Calculated properties

| Compound | Symmetry | Case | Theory | Remark | Result | measured |
|---|---|---|---|---|---|---|
| tetragonal FeSrNS2 | P4/mmm, #123 | - | PBEsol | - | N(E) within ~0.2 eV of EF 0.795 states/eV per atom; spin polarization near the Fermi level -55.33 %; largest on-site spin moment 1.541 μB | - |
| β-AlLi | - | [001] axis strained by +3%, remaining dimensions unchanged | PBE+D3(BJ) | without LO-TO splitting | highest optical phonon frequency at Γ 384 cm⁻¹ | - |
| hexagonal In2Ni3Pd | P-6m2, #187 | (0001) plane strained biaxially by -1.5% | PET-OMat-S (machine-learned potential) | - | volume per atom 16.2 A^3/atom | - |
| CdHg4S5 | I-4m2 | - | PBE | - | elastic modulus C44 24.20 GPa; Poisson's ratio (Voigt–Reuss–Hill average) 0.358; polycrystalline longitudinal sound velocity 3.294 km/s; vt (polycrystal) 1.547 km/s; Debye temperature from elastic wave velocities 173.2 K | - |
| trigonal Ge2Al2Te5 | P-3m1, #164 | (0001) plane strained biaxially by +1.2% | LDA | - | energy difference ΔE with respect to the unstrained lattice 2.236 meV/atom; mean in-plane stress (negative in compression) 1.175 GPa | - |
| tetragonal TiHfN2 | P4/mmm, #123 | -1.6% [110] uniaxial strain | PBE | - | minimum optical phonon frequency ω_min at the Γ point (imaginary modes negative) 198.9 cm⁻¹ | - |
| tetragonal PbZrBa2O6 | P4/mmm, #123 | keeping the Ba2TiPbO6 lattice | vdW-DF-cx | - | calculated minimum direct band gap 2.055 eV | - |
| Sc3In3AlN7 | Cm | +3% biaxial strain in the (001) plane | PBEsol | - | energy difference ΔE with respect to the unstrained lattice 25.24 meV/atom; mean in-plane stress (negative in compression) 11.57 GPa | - |
| Ag3Cu4Al3 | P3m1 | +1.5% biaxial strain in the (0001) plane | PET-MAD-S 1.6 (machine-learned potential) | - | volume per atom 14.7 A^3/atom | - |
| cubic Os2Mn2O7 | Fd-3m, #227 | - | PBE+U | - | volume per atom 11.7 A^3/atom | - |
| rhombohedral AlGa6P2As5 | R3m, #160 | -1% [0001] uniaxial strain | SevenNet-0 (machine-learned potential) | - | volume per atom 22.8 A^3/atom | - |
| MoC | P63/mmc | - | PBE | - | N(E) within ~0.2 eV of EF 0.376 states/eV per atom; mean Fermi velocity ⟨vF⟩ 3.804 10⁵ m/s | - |
| orthorhombic NiPtCoMn | Pmmm, #47 | (001) plane strained biaxially by +1.5% | PBEsol | doubtful | magnetic moment 1.32 Bohr magnetons per atom | - |
| NaLi5P2 | P3m1 | +2% biaxial strain in the (0001) plane | PBEsol | - | volume per atom 16.4 A^3/atom | - |
| 1T-TiS2 | P-3m1, #164 | (0001) plane strained biaxially by +2% | LDA | without LO-TO splitting | highest optical phonon frequency at Γ 373 cm⁻¹ | - |
| GaNi3 | Pm-3m | - | r2SCAN+rVV10 | - | volume per atom 11.0 A^3/atom | - |
| Cd4SSeTe2 | Pm | - | PET-MAD-S 1.6 (machine-learned potential) | - | bulk modulus K 44 GPa | - |
| tetragonal LiInS | P4/mmm, #123 | - | MACE-MPA-0 (machine-learned potential) | - | shear modulus (VRH average) 9.31 GPa; E_VRH 24.97 GPa; elastic modulus C11 43.52 GPa; elastic modulus C12 18.83 GPa; elastic modulus C13 3.54 GPa; elastic modulus C33 104.3 GPa | - |
| Cs2SnPbCl6 | P4/mmm | -1% biaxial strain in the (001) plane | PBE | - | calculated VBM–CBM gap 1.19 eV | - |
| rhombohedral Al4P3Sb | R3m, #160 | [0001] axis strained by +2%, remaining dimensions unchanged | PET-MAD-S 1.6+D3(BJ) (machine-learned potential) | - | energy difference ΔE with respect to the unstrained lattice 3.918 meV/atom; axial stress under uniaxial loading (tensile positive) 2.843 GPa | - |
| fluorite-type CuAl2 | - | - | r2SCAN | - | volume per atom 15.7 A^3/atom | CuAl2 (I4/mcm): volume 14.96 Å³/atom (diffraction) |
| tetragonal Ni3Pt2Co4Fe5 | P4mm, #99 | -1.5% [001] uniaxial strain | SevenNet-l3i5 (machine-learned potential) | doubtful: it relaxed to a cell whose proportions differ from the given one's by over 8% | energy difference ΔE with respect to the unstrained lattice 0.297 meV/atom; axial stress under uniaxial loading (tensile positive) -0.402 GPa | - |
| WMoS4 | - | 2D sheet | HSEsol | - | calculated VBM–CBM gap 2.28 eV | - |
| monoclinic Zn5Hg2CdSe8 | Pm, #6 | keeping the CdHg2Zn5S8 lattice | LDA | - | mean nearest-neighbour distance 2.341 Å; average distance from the Se site to its 4 nearest neighbors 2.395 Å | - |